According to PET-MAD-S 1.6 (machine-learned potential), AgInSn [Cm] (+1% biaxial strain in the (010) plane) (remark: doubtful) has an energy relative to the unstrained cell of 0.895 meV/atom and a mean in-plane stress, positive in tension of 0.583 GPa.

According to LAK, Ni3Pd [No. 65] has a net magnetic moment of 0.70 μB per atom. In the lab, Ni0.75Pd0.25 (alloy, Fm-3m) shows a saturation moment per atom of 0.59 μB.

At the PET-MAD-S 1.6 (machine-learned potential) level, ordered CoGa0.5Al0.5 [No. 123] (-1% biaxial strain parallel to (110)) shows an energy relative to the unstrained cell of 2.885 meV/atom and a mean in-plane stress, positive in tension of -4.138 GPa.

At the PBE level, Y2ScInN4 [R-3m] (+3% biaxial strain in the (10-10) plane) shows a lattice constant a of 3.373 Å, a lattice constant c of 33.52 Å, a density of 5.808 g/cm³, a mean distance to the nearest neighbour of 2.326 Å, a shortest distance from N to its first shell of neighbours of 2.305 Å and a longest distance from N to its first shell of neighbours of 2.475 Å.

According to WC, SnCaLi [No. 194] (remark: doubtful) has a density of states within about 0.2 eV of the Fermi level of 0.578 states/eV per atom.

According to LDA, Al5P2As2Sb [R3m] has a density of 3.431 g/cm³, a mean distance to the nearest neighbour of 2.416 Å, a lattice constant a of 3.998 Å, a lattice constant c of 49.12 Å and a mean distance from the Al site to its 4 nearest neighbours of 2.454 Å.

According to SevenNet-0 (machine-learned potential), NbMoRh6 [P-6m2] has a shear modulus (Hill average) of 56.27 GPa, a Young's modulus (Hill average) of 156.8 GPa, an elastic constant C11 of 315.8 GPa, an elastic constant C12 of 204.5 GPa, an elastic constant C13 of 200.4 GPa and an elastic constant C33 of 359.9 GPa.

At the Stillinger-Weber (force field) level, ordered Cd0.5Hg0.5Te [No. 156] (under uniaxial strain of -3% in the [11-20] direction, other dimensions fixed) shows a lowest optical phonon at the zone centre (negative if imaginary) of 44.88 cm⁻¹.

According to LDA, ScSbSe2Te [No. 160] (remark: without LO-TO splitting) has a highest zone-center phonon frequency of 262 cm⁻¹.

At the PBE level, GeSi2 [No. 8] (uniaxial [001] strain of +1.5%) shows a hole mass (harmonic mean over directions) of 0.172 m_e, an energy relative to the unstrained cell of 1.809 meV/atom and a uniaxial stress, positive in tension of 1.821 GPa.

At the r2SCAN level, NbP [No. 187] (remark: without LO-TO splitting) shows a highest zone-center phonon frequency of 367 cm⁻¹. Experiment gives NbP (I41md) a highest zone-centre phonon of 391 cm⁻¹ (single crystal, Raman at room temperature).

According to PBEsol, NbInBa2O6 [No. 123] has a lowest optical phonon at the zone centre (negative if imaginary) of -203.4 cm⁻¹.

According to EAM (force field), ordered W0.5Mo0.5 [No. 65] (-2% biaxial strain parallel to (100)) has an energy relative to the unstrained cell of 21.56 meV/atom and a mean in-plane stress, positive in tension of -10.90 GPa.

According to SevenNet-l3i5 (machine-learned potential), ordered NaIn0.5Al0.5 [No. 216] (lattice parameters set to Na2InGa values) has a shear modulus (Hill average) of 8.02 GPa, a Young's modulus (Hill average) of 21.93 GPa, an elastic constant C11 of 32.71 GPa, an elastic constant C12 of 25.09 GPa, an elastic constant C44 of 13.13 GPa and a Poisson's ratio (Hill average) of 0.368.

According to PBEsol, vacancy-ordered double perovskite SnRb2Br6 [No. 225] (under 4 GPa) has a volume of 28.2 Å³ per atom.

At the WC level, AlTi3N4 [No. 221] (lattice parameters set to Sc3AlN4 values) shows a net magnetic moment of 0.00 μB per atom.